Calculated properties

1. Nb3MoCo8 in P-4m2, at 3 GPa: DFT (PBE) mean atomic volume 12.4 Å³/atom
2. KNbO3 in Amm2, +1% biaxial strain in the (100) plane: DFT (PBEsol) mean atomic volume 13.0 Å³/atom; vs experiment: unstrained KNbO3 (Amm2): volume 12.94 Å³/atom (diffraction)
3. zinc-blende indium nitride: DFT (PBE) mean atomic volume 16.0 Å³/atom; vs experiment: InN (P63mc): volume 15.39 Å³/atom (diffraction)
4. TiSeTe in P-3m1, -2% biaxial strain in the (0001) plane: DFT-LDA mean atomic volume 23.1 Å³/atom